Computed values

formula; symmetry; case; method; remark; result; experiment
CsKPH; P3m1, No. 156; -; hybrid DFT (HSE06); -; formation energy per atom -0.32 eV/atom; -
Fr₂CuAgS₃O; Cm, No. 8; -; hybrid DFT (HSE06); -; "mean interatomic distance between oxygen and its 2 nearest neighbouring atoms 1.960 Å; mean interatomic distance between sulfur and its 2 nearest neighbouring atoms 2.264 Å"; -
Li₄BaP₂; R-3m, No. 166; -; DFT (PBEsol); -; compression modulus 42 GPa; -
wurtzite InP; P63mc; -; hybrid DFT (HSE06); -; volume 25.6 Å³/atom; InP (F-43m): volume 25.03 Å³/atom (diffraction)
LaIrIn3; I4mm; -; hybrid DFT (HSE06); -; "mean density of states in a window of roughly ±0.2 eV centred on EF 0.493 states/eV per atom; GH 26.27 GPa; Young's modulus (Voigt–Reuss–Hill average) 70.88 GPa; elastic stiffness coefficient c11 106.7 GPa; elastic stiffness coefficient c12 68.41 GPa; elastic stiffness coefficient c13 61.27 GPa"; -
Mg4IrPdIn2; P-6m2; -; DFT (r2SCAN); -; "density 6.644 g/cm^3; nearest-neighbor distance averaged over all atoms 2.718 Å; unit cell dimension a 4.621 Å; unit-cell parameter c 8.454 Å; ⟨dNN⟩ (Pd site, 11-fold coordination) 2.908 Å"; -
CaAuInGa; C2/m, No. 12; at 3 GPa; DFT (PBEsol); -; mean density of states in a window of roughly ±0.2 eV centred on EF 0.308 states/eV per atom; -
TaNbZn; P4/nmm, No. 129; -; HSE12; -; mean density of states in a window of roughly ±0.2 eV centred on EF 0.719 states/eV per atom; -
Ge₇STe₆; R-3m, No. 166; -; r2SCAN+SOC; doubtful: it includes the strain energy of another functional's geometry; formation energy per atom 0.00 eV/atom; -
CdCN₂; R-3m, No. 166; +1.5% uniaxial strain along [11-20]; DFT (PBEsol); without LO-TO splitting; ω_max(Γ) 2013 cm⁻¹; -
WNi₃Zn₂; P4/mmm, No. 123; -; DFT (PBEsol); without LO-TO splitting; ω_max(Γ) 263 cm⁻¹; -
HfOs₄Pt; F-43m, No. 216; -; hybrid DFT (HSE06); -; mean density of states in a window of roughly ±0.2 eV centred on EF 1.106 states/eV per atom; -
Ca₂V₂O₇; P-1, No. 2; +3% uniaxial strain along [010], other dimensions held; DFT (r2SCAN); -; "strain-induced change in total energy 5.081 meV atom⁻¹; uniaxial stress (tension positive) 3.996 GPa"; -
NaInSTe; Cc, No. 9; on the lattice of NaGaSTe; hybrid DFT (HSE06); -; calculated band-gap energy 2.66 eV; -
Sc₂IrNi₃; R-3m, No. 166; -; hybrid DFT (HSE06); -; "mean density of states in a window of roughly ±0.2 eV centred on EF 0.569 states/eV per atom; GH 59.66 GPa; Young's modulus (Voigt–Reuss–Hill average) 160.4 GPa; elastic stiffness coefficient c11 260.4 GPa; elastic stiffness coefficient c12 141.5 GPa; elastic stiffness coefficient c13 119.6 GPa"; -
PdRh₂Ga₃; P4/mmm, No. 123; -; PET-OMat-S (machine-learned potential); -; lowest zone-center optical phonon frequency (negative if imaginary) 58.83 cm⁻¹; -
InBiO4; P2/c; +1.5% biaxial strain in the (001) plane; PET-OMAD-S (machine-learned potential); -; volume 13.3 Å³/atom; -
Zn2GeTe4; I-42m; +1.5% uniaxial strain along [100], other dimensions held; hybrid DFT (HSE06); without LO-TO splitting; ω_max(Γ) 233 cm⁻¹; -
Ti₃Rh₂NiGaAl₂; Amm2, No. 38; -; SevenNet-0 (machine-learned potential); -; "GH 28.89 GPa; Young's modulus (Voigt–Reuss–Hill average) 81.31 GPa; νH 0.407; vL (polycrystal) 5.262 km/s; isotropic aggregate VS 2.082 km/s; Debye temperature from elastic wave velocities 286.6 K"; -
In₄GaAsSb₄; Imm2, No. 44; -; DFT (r2SCAN); -; longest Sb–neighbour distance in the first coordination sphere 2.820 Å; -
Cd₃Zn₂Se₂Te₃; R3m, No. 160; +0.75% biaxial strain in the (0001) plane; r2SCAN+D3(BJ); -; volume 29.7 Å³/atom; -
Mn₃MoRu₂; P4/mmm, No. 123; -; DFT (PBEsol); doubtful; "mean density of states in a window of roughly ±0.2 eV centred on EF 0.943 states/eV per atom; spin polarization ratio near the Fermi energy 65.52 %; GH 89.49 GPa; Young's modulus (Voigt–Reuss–Hill average) 238.4 GPa; elastic stiffness coefficient c11 310.5 GPa; elastic stiffness coefficient c12 205.4 GPa"; -
PTeSe; C2/m; -; DFT (PBEsol); -; volume 23.2 Å³/atom; -
Cu₂AuSbSe₄; I-42m, No. 121; -; DFT (r2SCAN); -; "density 6.597 g/cm^3; nearest-neighbor distance averaged over all atoms 2.453 Å; unit cell dimension a 5.805 Å; mean interatomic distance between copper and its 4 nearest neighbouring atoms 2.405 Å; mean interatomic distance between gold and its 4 nearest neighbouring atoms 2.593 Å"; -
Cd₃HgBe₂Te₆; P3m1, No. 156; -; DFT (PBEsol); -; calculated band-gap energy 0.53 eV; -
Pb₂SnMgSe₄; Pm, No. 6; -; WC; -; mh* (harmonic average over directions) 0.479 m₀; -
Li₂Ba₂BiAs; P-6m2, No. 187; -; hybrid DFT (HSE06); -; calculated lowest direct band-gap energy E_dir 1.185 eV; -
SbNS; P21/c; -; rVV10; -; mh* (harmonic average over directions) 0.843 m₀; -
SrAg₂GeS₂Se₂; C2, No. 5; -; PET-OMat-S (machine-learned potential); without LO-TO splitting; ω_max(Γ) 355 cm⁻¹; -
LaYCu₂Al₆; Amm2, No. 38; -; DFT (PBEsol); -; mean density of states in a window of roughly ±0.2 eV centred on EF 0.260 states/eV per atom; -
Hg₅Zn₂S₇; I-4m2, No. 119; -; DFT (PBEsol); -; "GH 19.40 GPa; Young's modulus (Voigt–Reuss–Hill average) 52.93 GPa; elastic stiffness coefficient c11 95.45 GPa; elastic stiffness coefficient c12 39.45 GPa; elastic stiffness coefficient c13 58.17 GPa; elastic stiffness coefficient c33 82.35 GPa"; -
CaYTiPt₂; I-4m2, No. 119; -; SCAN+rVV10; -; calculated band-gap energy 0.00 eV; -